cubic VN: calculated and measured properties

Volume. Experiment gives 8.82 Å³/atom (293 K, diffraction). Calculations give 8.655 Å³/atom with r²SCAN, 8.593 Å³/atom with SCAN, 8.61 Å³/atom with rev-vdW-DF2, 8.783 Å³/atom with CHGNet 0.3.0 (machine-learned potential), 8.9 Å³/atom with HSEsol, 8.425 Å³/atom with MACE-MPA-0 (machine-learned potential), 8.731 Å³/atom with GGA-PBE, 8.402 Å³/atom with HSE, 8.614 Å³/atom with r2SCAN+SOC, 9.44 Å³/atom with vdW-DF2, 8.466 Å³/atom with GGA-PBEsol, 9.15 Å³/atom with PBE0, 8.273 Å³/atom with LDA and 8.51 Å³/atom with vdW-DF-cx.

Thermal expansion at 300 K. Experiment gives 9.7 10⁻⁶/K (298 to 1000 K, lattice parameters against temperature), 8.1 10⁻⁶/K (fcc), 9.2 10⁻⁶/K (293 to 1373 K) and 8 10⁻⁶/K. Calculations give 4.8 10⁻⁶/K with r²SCAN.

Young's modulus. In the lab it is 380 GPa (cubic, 298 K) and 357 GPa (NaCl type). Calculations give 122.8 GPa with GFN1-xTB (tight binding), 447.6 GPa with r²SCAN, 408.9 GPa with GGA-PBE, 474 GPa with HSE, 420 GPa with rev-vdW-DF2, 362 GPa with rVV10, 467.2 GPa with LDA, 424 GPa with vdW-DF3-opt2, 442 GPa with r2SCANh, 476 GPa with PBE0, 378.1 GPa with PET-OMat-S (machine-learned potential), 421 GPa with optB86b-vdW, 444.1 GPa with GGA-PBEsol and 410.1 GPa with optPBE-vdW.